First-principles data

| formula | space group | method | result | experiment |
|---|---|---|---|---|
| ScTaRu2 | No. 225 | PBEsol | bulk modulus B 224 GPa | - |
| pyrite-type CdSe2 | Pa-3 | strained cells' stresses (r2SCAN) | P-wave modulus M as provided to AMSET 85 GPa | - |
| CsPbPS4 | Pnma | r2SCAN+rVV10 | V/N 28 Å3/atom | volume 28.09 Å³/atom (293 K, diffraction) |
| CaCoC | No. 14 | r2SCAN | calculated density 4.29 g cm⁻³; decomposition energy (negative if stable) 34 meV/atom; E_coh per atom 4.93 eV atom⁻¹; electronic DOS g(EF) 0.14 per eV per atom | - |